zinc metastannate (R32), Ge<sub>Sn</sub>, 7.14% Ge-doped / DD-r2SCANH / theoretical largest energy gap near the Fermi level 4.152 eV / theoretical energy of the lowest unoccupied state relative to the highest occupied state 4.152 eV [lab value: ZnSnO3 (phase not stated): band gap = 3.5 eV (1e+20 carriers per cm³)]
YAlO<sub>2</sub>S (P4mm), Ca<sub>Y</sub>, 25% Ca-doped / DFT-HSE06 / theoretical largest energy gap near the Fermi level 4.571 eV / theoretical energy of the lowest unoccupied state relative to the highest occupied state 0.000 eV
orthorhombic gadolinium chromite / DFT-PBEsol (remark: not the ground state) / theoretical largest energy gap near the Fermi level 0.516 eV / theoretical energy of the lowest unoccupied state relative to the highest occupied state 0.516 eV [lab value: band gap = 3.21 eV (powder, UV-Vis diffuse reflectance)]
HPbOI, P<sub>O</sub> in a sheet, 16.7% P-doped / r2SCAN+rVV10 (remark: doubtful) / theoretical largest energy gap near the Fermi level 1.490 eV
LiLaC2O6 (C2/c) / DFT-HSE06 / theoretical largest energy gap near the Fermi level 6.896 eV / theoretical energy of the lowest unoccupied state relative to the highest occupied state 6.896 eV
K4CdBr6 (R-3c), neutral K interstitial, 44-atom cell / DFT-r2SCAN / theoretical largest energy gap near the Fermi level 3.074 eV / theoretical energy of the lowest unoccupied state relative to the highest occupied state 0.501 eV
K<sub>3</sub>TcC<sub>4</sub>N<sub>4</sub>O<sub>2</sub> (P-1) / DFT-PBEsol / theoretical largest energy gap near the Fermi level 2.243 eV / theoretical energy of the lowest unoccupied state relative to the highest occupied state 2.243 eV
B1 potassium bromide, v<sub>Br</sub><sup>0</sup>, calculated in a cell of 54 atoms / DFT-HSE06 / theoretical largest energy gap near the Fermi level 4.329 eV / theoretical energy of the lowest unoccupied state relative to the highest occupied state 0.775 eV / total magnetization of the cell 1 Bohr magnetons / largest on-site spin moment 0.008 Bohr magnetons [lab value: undoped KBr (Fm-3m): band gap = 7.4 eV]
MgZn3O4 (Cmmm), Sn substituting for Zn (site 2 of 2), 1 in 12 / DFT-r2SCAN / theoretical largest energy gap near the Fermi level 0.888 eV / theoretical energy of the lowest unoccupied state relative to the highest occupied state 0.888 eV [lab value: Mg0.25Zn0.75O (alloy, wurtzite, P63mc): band gap = 3.8 eV (film, 300 K, optical absorption)]
Na<sub>2</sub>Ga<sub>2</sub>SSe<sub>3</sub> (C2) / DD-RSH-CAM / theoretical largest energy gap near the Fermi level 3.763 eV / theoretical energy of the lowest unoccupied state relative to the highest occupied state 3.763 eV
chromium dinitride (P6<sub>3</sub>/mmc), O<sub>i</sub><sup>0</sup>, calculated in a cell of 54 atoms / DFT-HSE06 / theoretical largest energy gap near the Fermi level 0.565 eV / theoretical energy of the lowest unoccupied state relative to the highest occupied state 0.565 eV
Ga<sub>7</sub>PAs<sub>5</sub>Sb (P1) / DFT-HSE06 / theoretical largest energy gap near the Fermi level 1.154 eV / theoretical energy of the lowest unoccupied state relative to the highest occupied state 1.154 eV
Cd7S6Se (R3m), neutral H interstitial, 42-atom cell / r2SCAN+D3(BJ)-ATM / theoretical largest energy gap near the Fermi level 1.281 eV / theoretical energy of the lowest unoccupied state relative to the highest occupied state 0.000 eV
Ga<sub>3</sub>Al<sub>5</sub>As<sub>8</sub> (Pm), Cd<sub>Al</sub> (site 2 of 5), substitution level 1/10 / PBEsol+D3(BJ) / theoretical largest energy gap near the Fermi level 0.918 eV / theoretical energy of the lowest unoccupied state relative to the highest occupied state 0.000 eV
ZrSe2I2, sheet / HSEsol / theoretical largest energy gap near the Fermi level 2.165 eV / theoretical energy of the lowest unoccupied state relative to the highest occupied state 2.165 eV
trirutile Cr<sub>2</sub>WO<sub>6</sub>, v<sub>Cr</sub><sup>0</sup>, calculated in a cell of 36 atoms / HSEsol (remark: not the ground state) / theoretical largest energy gap near the Fermi level 0.669 eV / theoretical energy of the lowest unoccupied state relative to the highest occupied state 0.390 eV / total magnetization of the cell 18 Bohr magnetons / largest on-site spin moment 2.853 Bohr magnetons
In<sub>8</sub>PAs<sub>6</sub>Sb (Cm) / PBEsol0+SOC / theoretical largest energy gap near the Fermi level 0.500 eV / theoretical energy of the lowest unoccupied state relative to the highest occupied state 0.500 eV
InAl<sub>4</sub>P<sub>2</sub>As<sub>3</sub> (I-4m2) / r2SCAN0 / theoretical largest energy gap near the Fermi level 2.776 eV / theoretical energy of the lowest unoccupied state relative to the highest occupied state 2.776 eV
Al<sub>2</sub>PAs (P1), S<sub>As</sub> (site 4 of 4), substitution level 1/8 / mBJ / theoretical largest energy gap near the Fermi level 2.154 eV / theoretical energy of the lowest unoccupied state relative to the highest occupied state 0.000 eV
Cd<sub>5</sub>ZnSTe<sub>5</sub> (P3m1), Cu<sub>Cd</sub> (site 4 of 5), substitution level 1/15 / DFT-HSE06 / theoretical largest energy gap near the Fermi level 1.374 eV / theoretical energy of the lowest unoccupied state relative to the highest occupied state 0.000 eV
NaAuI<sub>4</sub>O<sub>12</sub> (P1), Ge<sub>I</sub> (site 2 of 4), substitution level 1/8 / vdW-DF2 (remark: doubtful) / theoretical largest energy gap near the Fermi level 1.440 eV [lab value: undoped NaAuI4O12 (P1): band gap = 2.6 eV]
MgAg2GaF7 (Imma) / DD-r2SCANH / theoretical largest energy gap near the Fermi level 6.688 eV / theoretical energy of the lowest unoccupied state relative to the highest occupied state 6.688 eV
Y<sub>3</sub>VO<sub>7</sub> (C222<sub>1</sub>) / HISS / theoretical largest energy gap near the Fermi level 3.688 eV / theoretical energy of the lowest unoccupied state relative to the highest occupied state 3.688 eV
KMnF<sub>2</sub>Cl<sub>2</sub> (C2/m) / DFT-HSE06 (remark: not the ground state) / theoretical largest energy gap near the Fermi level 2.805 eV / theoretical energy of the lowest unoccupied state relative to the highest occupied state 2.805 eV / largest on-site spin moment 3.413 Bohr magnetons